First-principles data

Hf$_{2}$ZrTiS$_{8}$ (space group P2/m), +4.5% uniaxial strain along [010], other dimensions held | GW (G₀W₀@PBE) | calculated direct band gap 1.458 eV
WMoN$_{2}$ (space group P3m1) | PET-OMat-S (machine-learned potential) | elastic constant C$_{44}$ 208.7 GPa | Poisson's ratio (Voigt–Reuss–Hill average) 0.265 | longitudinal wave velocity of the polycrystalline aggregate 7.157 km s⁻¹ | transverse sound velocity v$_{t}$ of the polycrystalline aggregate 4.048 km s⁻¹ | Debye temperature Θ$_{D}$ from the average sound velocity 618.2 K
Ge$_{2}$SbAsTe$_{5}$ (space group P3m1), +1.5% biaxial strain in the (0001) plane, other dimensions held | rev-vdW-DF2 | calculated E$_{g}$ 0.23 eV
Mg$_{4}$TiN$_{4}$ (space group P$\bar{4}$3m), on the lattice of Mg4ZrN4 | DFT (PBE) | mean distance to the closest neighbouring atom 2.126 angstrom | mean distance between the titanium site and the 4 closest atoms 2.099 angstrom
B1 NaH | DFT (r2SCAN) | orientationally averaged effective hole mass (harmonic average) 1.531 m_e
Cs$_{3}$Cl$_{2}$Br (space group Immm), -2.4% uniaxial strain along [100] | vdW-DF-cx | total energy per atom referenced to zero strain 0.831 meV atom⁻¹ | uniaxial stress (tension positive) -0.249 GPa
GaAl$_{4}$As$_{4}$Bi (space group R3m) | DFT (PBEsol) | mass density 4.671 g/cm^3 | mean distance to the closest neighbouring atom 2.478 angstrom | lattice parameter a 4.095 angstrom | c-axis lattice parameter 50.42 angstrom | mean distance between the bismuth site and the 4 closest atoms 2.653 angstrom
Al$_{2}$PAs (space group Ima2) | DFT (PBEsol) | cell volume per atom 21.7 A^3/atom
TiSi (space group R-3m), on the lattice of TiAl | DFT (r2SCAN) | density of states N(E) averaged over approximately E$_{F}$ ± 0.2 eV 0.808 states/eV per atom | Fermi-surface average of v$_{F}$ 4.212 10⁵ m/s
MnVP$_{2}$ (space group P$\bar{3}$m1), on the lattice of MnVAs2 | DFT (PBEsol) | total magnetic moment per atom 0.75 Bohr magnetons per atom
VRh$_{2}$Sn (space group I4/mmm), -0.5% biaxial strain in the (001) plane | DFT (r2SCAN) | lattice parameter a 4.090 angstrom | c-axis lattice parameter 7.254 angstrom | mass density 10.27 g/cm^3 | mean distance to the closest neighbouring atom 2.733 angstrom | shortest Sn nearest-neighbour distance 2.733 angstrom | longest Sn–X distance (X = first-shell neighbor) 2.892 angstrom; vs lab value: unstrained VRh2Sn (tetragonally distorted Heusler, I4/mmm): a = 4.062, c = 7.291 Å
TeO3 (space group R-3c), -4.5% biaxial strain in the (0001) plane | HSE06@PBE | calculated E$_{g}$ 2.69 eV; vs lab value: unstrained TeO3 (VF3-type rhombohedral (phase I, beta-TeO3), R-3c): band gap = 3.25 eV (powder)